## IrCoNi2Al4 (space group #47)
r2SCAN meta-GGA results
DOS near EF (about ±0.2 eV): 0.438 states/eV per atom

## Ti4IrAg3 (space group P4/mmm), on the lattice of Ti4IrCu3
SCAN results
DOS near EF (about ±0.2 eV): 1.059 states/eV per atom

## Nb2Se5 (space group I4/mmm)
r2SCAN meta-GGA results
DOS near EF (about ±0.2 eV): 0.491 states/eV per atom

## NbWO4 (space group I-4m2)
r2SCAN meta-GGA results
DOS near EF (about ±0.2 eV): 0.235 states/eV per atom

## PtNi3GeSi3 (space group #6), uniaxial strain ε = +1% along [100]
DFT (PBEsol) results
DOS near EF (about ±0.2 eV): 0.285 states/eV per atom
strain-induced change in total energy: 0.747 meV/atom
uniaxial stress (tension positive): 1.829 GPa

## Os2AgZn4Ga (space group R-3m), on the lattice of Os2MgZn4Ga
DFT (PBE) results
DOS near EF (about ±0.2 eV): 0.370 states/eV per atom

## ordered Ta0.25Nb0.75 (space group #225), (001) plane strained biaxially by +1%
DFT (PBEsol) results
DOS near EF (about ±0.2 eV): 1.462 states/eV per atom
Fermi velocity averaged over the Fermi surface: 5.304 10⁵ m/s
strain-induced change in total energy: 2.453 meV/atom
average in-plane stress (σxx + σyy)/2 (tensile > 0): 2.516 GPa

## TiWCo4 (space group #216)
DFT (PBEsol) results
DOS near EF (about ±0.2 eV): 1.584 states/eV per atom
DOS spin polarization near EF: -10.66 %
maximum site-projected spin moment: 0.316 Bohr magnetons

## MnFe6Pt (space group #65), 3 GPa
PW91 results
DOS near EF (about ±0.2 eV): 0.895 states/eV per atom
DOS spin polarization near EF: 15.91 %
maximum site-projected spin moment: 2.584 Bohr magnetons

## LaCrGe3 (space group #194), (11-20) plane strained biaxially by -1.5%
DFT (PBE) results
DOS near EF (about ±0.2 eV): 0.355 states/eV per atom
DOS spin polarization near EF: -54.59 %
maximum site-projected spin moment: 1.396 Bohr magnetons
strain-induced change in total energy: 5.832 meV/atom
average in-plane stress (σxx + σyy)/2 (tensile > 0): -3.194 GPa
experiment: unstrained LaCrGe3 (hexagonal BaNiO3-type, P63/mmc): ordered moment 1.25 μB (for Cr)

## BaGe2P2 (space group I4/mmm)
RPBE results
DOS near EF (about ±0.2 eV): 0.374 states/eV per atom

## Th2Cu (space group I4/mcm), on the lattice of Th2Au
DFT (PBEsol) results
DOS near EF (about ±0.2 eV): 1.250 states/eV per atom